{"formula": "BiAuO2", "sg": "#11", "xc": "DFT-r2SCAN", "remark": "without LO-TO splitting", "ω_max(Γ) [cm-1]": 611}
{"formula": "LiSrAlSb2", "sg": "#119", "xc": "r2SCAN+rVV10", "remark": "without LO-TO splitting", "ω_max(Γ) [cm-1]": 358}
{"formula": "BiSeI", "sg": "#62", "xc": "r2SCAN+rVV10", "remark": "without LO-TO splitting", "ω_max(Γ) [cm-1]": 191, "experimental value": "BiSeI (Pnma): highest zone-centre phonon = 181 cm⁻¹ (film, Raman)"}
{"formula": "CsAgHfS3", "sg": "#63", "xc": "r2SCAN+rVV10", "remark": "without LO-TO splitting", "ω_max(Γ) [cm-1]": 327}
{"formula": "Na2TeO4", "sg": "#55", "xc": "DFT-PBEsol", "remark": "without LO-TO splitting", "ω_max(Γ) [cm-1]": 770}
{"formula": "Bi4Ga2Se9", "sg": "#12", "xc": "r2SCAN+rVV10", "remark": "without LO-TO splitting", "ω_max(Γ) [cm-1]": 265}
{"formula": "tetragonal TlInTe2", "sg": "I4/mcm", "xc": "r2SCAN+rVV10", "remark": "without LO-TO splitting", "ω_max(Γ) [cm-1]": 189}
{"formula": "BaSnS3", "sg": "#62", "xc": "DFT-r2SCAN", "remark": "without LO-TO splitting", "ω_max(Γ) [cm-1]": 331}